Crystal	Space group	System	Method	Volume [Å³/atom]	experiment
silicon	C2/m	+1.2% biaxial strain parallel to (010)	Stillinger-Weber (force field)	21.4	unstrained Si (Fd-3m): volume = 20.02 Å³/atom (diffraction)
Pb6S2SeTe3	Pmmm	-	PET-OMat-S (machine-learned potential)	32.0	-
Ba5V5O14	P-3m1	+1.5% biaxial strain in the (0001) plane	DFT (r2SCAN)	14.8	-
AgGaHg2Te4	I-42m	-2.25% biaxial strain parallel to (001)	PBEsol+D3(BJ)	31.0	-
Co5Ga6	Immm	-1% uniaxial strain along [100]	DFT (PBEsol)	12.3	-
N4Ti3Y	P6_3/mmc	-	DFT (r2SCAN)	10.5	-
CuAgHgSnTe4	I-4	+2.25% biaxial strain in the (001) plane	DFT (r2SCAN)	32.9	-
Ru2VCr2N5	R3m	-	MACE-MPA-0 (machine-learned potential)	9.3	-
Na2Cu2CaBi2	R-3m	-	SCAN+rVV10	24.0	-
Au4Mg4Pt	I4/mmm	-	DFT (r2SCAN)	17.1	-
CuNiSiSr	R3m	-	SevenNet-l3i5 (machine-learned potential)	19.1	-
NbS2	R-3m	-1.2% biaxial strain in the (0001) plane	r2SCAN+D3(BJ)	19.4	-
AgAl5Cu4	P4/mmm	-	hybrid DFT (HSE06)	14.1	-
Ag3NaTe4V	P-43m	-	DFT (PBEsol)	30.3	-
Al6FeZn2	P-62m	+0.5% biaxial strain parallel to (0001)	PET-OMat-S (machine-learned potential)	15.2	-
red lead	Pbam	at 6 GPa	SevenNet-l3i5 (machine-learned potential)	15.9	Pb3O4 (P42/mbc) at ambient pressure: volume = 18.20 Å³/atom (293 K, diffraction)
C20H16Cl4Cu4N4	P-1	-	r2SCAN+D3(BJ)	11.1	volume = 11.92 Å³/atom (293 K, diffraction)
UPS	P4/nmm	-	DFT (PBEsol)	17.8	volume = 19.34 Å³/atom (diffraction)
In2MgN4Si	I-42m	+1.6% biaxial strain parallel to (001)	DFT (PBEsol)	13.0	-
DyNiSb	F-43m	-	DFT (PBEsol)	20.6	volume = 20.92 Å³/atom (diffraction)
B4P5Sc	I-4	-	hybrid DFT (HSE06)	13.7	-
CSe2TaV	P3m1	-	r2SCAN+rVV10	16.1	-
Ba2Br2FH	P-4m2	-	MS2	25.2	-
Co2YZn	Pmma	-	DFT (r2SCAN)	16.4	-